Formula; Symmetry; Method; Eg (r2SCAN, no SOC) [eV]; experiment
monoclinic ClGaO₂Sr; No. 12; r²SCAN; 4.12; -
Bi2PoO4Se; P4/mmm; r²SCAN; 0.94; -
monoclinic Ag₃CeCl₇; No. 8; r²SCAN; 0.41; -
CsK2InP2; Ibam; r²SCAN; 1.06; -
Na3Th(PO4)(P2O7); P-1; r²SCAN; 5.75; -
orthorhombic CuInSSe; No. 24; r²SCAN; 0.20; CuInSSe (alloy, I-42d): band gap 1.2 eV
tetragonal ordered Sr₀.₅Ca₀.₅S; No. 123; r²SCAN; 2.83; -
monoclinic C₁₂H₄Br₄O₂; No. 14; r²SCAN; 1.04; -
trigonal BiO₈P₂Rb₃; No. 164; r²SCAN; 4.36; -
trigonal ordered Rb₀.₅Na₀.₅PbAs; No. 156; r²SCAN; 0.47; -
BaIn2Se2S2; Cccm; r²SCAN; 2.55; -
monoclinic LaNa₉S₁₂Si₄; No. 5; r²SCAN; 2.90; -
anti-K2NiF4-type Ba₄Bi₂O; -; r²SCAN; 0.88; -
monoclinic BaN₃NaU; No. 15; r²SCAN; 1.11; -
triclinic GeK₂O₂; No. 2; r²SCAN; 2.13; -
Y2S3; P21/m; r²SCAN; 1.50; Y2S3 (monoclinic, P21/m): band gap 2.58 eV
Cs2(N3)I; P4/mbm; r²SCAN; 4.58; -
hexagonal NaS₂Ta; No. 194; r²SCAN; 0.77; -
monoclinic Cl₂ISi; No. 12; r²SCAN; 3.92; -
orthorhombic O₃SeZn; No. 61; r²SCAN; 4.68; -
triclinic HgIn₂S₃Te; No. 1; r²SCAN; 1.22; -
orthorhombic BaCdGeS₄; No. 43; r²SCAN; 3.08; band gap 2.58 eV (orthorhombic)
monoclinic GaI₄Na₂Rb; No. 10; r²SCAN; 3.25; -
orthorhombic ClGaS; No. 31; r²SCAN; 3.64; -